According to r2SCAN+rVV10, CaCuO2 (space group P4/mmm) has an atomic volume of 11 A^3/atom.

At the hybrid DFT (HSE06) level, BiAlF₆ (space group R3̄) shows a calculated band gap of 7.0 eV.

At the DFT (r2SCAN) level, SrSb₂ (space group P2₁/m) shows a quasi-static Q_LSPR (−ε1/ε2) at 633 nm of 0.00, a reflectivity at 633 nm of 46 % and a daylight transmittance at a film thickness of 10 nm of 24 %.

According to DFT (r2SCAN), Li₃IrH₂ (space group P3̄m1) has a mass per unit volume of 6.35 g/cm³, a decomposition energy ΔEd (compound minus competing phases) of 18 meV per atom and a density of states at the Fermi energy of 0.22 per eV per atom.

At the r2SCAN+rVV10 level, NaHCl₂ (space group C2/m) shows an atomic volume of 21 A^3/atom.

According to r2SCAN+rVV10, Ba₂Cd₂SbAs₂ (space group C2/m) has an atomic volume of 30 A^3/atom.

According to HISS, orthorhombic silver aluminum oxide has a calculated electronic band gap at the HISS level of 3.25 eV and a calculated HISS minimum direct gap minus fundamental gap of 0.25 eV. When it is measured, the band gap is 2.83 eV.

At the DFT (r2SCAN) level, LiCaBr₃ (space group Imm2) shows a formation energy per atom of -2.1 eV atom⁻¹.

At the DFT (r2SCAN) level, calcium indium sulfide (CaIn₂S₄) (space group I4̄) shows a mass per unit volume of 3.53 g/cm³. Experiment gives CaIn2S4 (spinel, Fd-3m) a density of 4.1 g/cm³.

According to DFT (PBEsol), LiNiIrH₇ (space group R3m) has a magnetization M of 0.0 μB/atom.

At the DFT (r2SCAN) level, Sc₂WC₂N (space group P6₃/mmc) shows an atomic volume of 11 A^3/atom.

At the DFT (r2SCAN) level, KNaPb₂O₃ (space group C2) shows a formation energy per atom of -1.4 eV atom⁻¹.

According to DFT (r2SCAN), zinc gallium telluride (ZnGa₂Te₄) (space group P4̄2m) has a formation energy per atom of -0.5 eV atom⁻¹.

According to r2SCAN+rVV10, RbTl₄Br₅ (space group P4/mmm) has an average electron effective mass of 0.32 m₀.

According to r2SCAN+rVV10, for the best-conducting or the mean polarisation, LiIn₃Bi (space group R3m) has a photon energy for an interband contribution of 1 to the imaginary permittivity (light polarized along the best-conducting direction or polarization-averaged) of 0.52 eV.

According to r2SCAN, for the best-conducting or the mean polarisation, CsOs3O9 (space group P6/mmm) (wavelength: 633, thickness: 10) has a lowest plasmon energy for the most conductive or the average polarisation of 2.28 eV.